Simulation summary

formula; space group; system; theory; remark; result; measured
C4N4Te; P212121; -; r2SCAN+rVV10; -; formation energy 0.52 eV per atom; -
SrSiN2; P21/c; -; HSE06; -; "calculated least direct gap 4.22 eV; calculated band gap with spin-orbit coupling 4.08 eV"; band gap = 4.2 eV (powder, diffuse reflectance), optical gap = 4.2 eV (roughly, at an unstated temperature)
Zr7N8 (1-11); P-1; -; PBEsol; -; work function 2.77 eV; -
CaAg2O4; I41/a; -; r2SCAN+U; -; bulk modulus 111 GPa; -
HgCd4Se5; P3m1; -; HSE06; -; calculated band gap 0.94 eV; -
Ca2Pt2Sb; C2/c; -; r2SCAN; -; "shear modulus 34 GPa; Young's modulus 90 GPa"; -
chalcopyrite silver aluminium diselenide; -; -; derived from HSE06, and from the study of doping limits (r2SCAN, against HSE06's band edges); -; span between the two doping limits 1.68 eV; -
Ti3CoN; Cmcm; -; r2SCAN; -; "density 5.71 g/cm³; energy above competing phases 36 meV/atom; cohesive energy 5.70 eV/atom; states at Fermi level 0.43 per eV per atom"; -
TmNi3Zn9; C2/m; -; r2SCAN; -; bulk modulus 119 GPa; -
Cu2ScTe3; C2/m; -; r2SCAN+rVV10; -; "shear modulus 21 GPa; Young's modulus 53 GPa"; -
AgHg2BS4; Pmn21; -; r2SCAN+rVV10; -; bulk modulus 71 GPa; -
Sr5Ta4O15; P-3m1; -; HSE06; -; calculated least direct gap 4.48 eV; band gap = 4.75 eV (hexagonal, powder)
Ca3Au3In (130); Cmcm; -; r2SCAN; -; surface energy 0.70 J/m²; -
HfV2O6; Pbcn; element: O; r2SCAN+U; -; energy of a vacancy of O in a face 3.19 eV; -
lammerite (Cu3(AsO4)2); P21/c; -; r2SCAN; -; "density 5.24 g/cm³; energy above competing phases -18 meV/atom; cohesive energy 4.17 eV/atom"; density = 5.16 g/cm³ (monoclinic)
NaCuTe; P4/nmm; -; r2SCAN+rVV10; with spin-orbit coupling; energy above competing phases 34 meV/atom; -